chalcopyrite copper gallium sulfide (I-42d), Au at the Ga position (AuGa), substituted fraction x = 1/8 | hybrid DFT (HSE06) (remark: doubtful: the run may have ended in a false, metastable or unconverged electronic or spin state) | calculated largest energy gap near the Fermi level: 1.697 eV | calculated E_LUMO − E_HOMO: 0.000 eV | total spin moment ms of the cell: 0.000 μ_B | largest atomic spin magnetic moment: 0.000 μ_B; vs measured: CuGaS2 (I-42d): band gap = 2.53 eV (with an exciton binding energy of 29 meV added, extrapolated to 0 K, by photoluminescence, on a single crystal)
YPt2Ga, (10-10)-oriented film, slab thickness of about 11 Å, surface indexed in the ordered cell | DFT (r2SCAN) | work function φ: 3.7 eV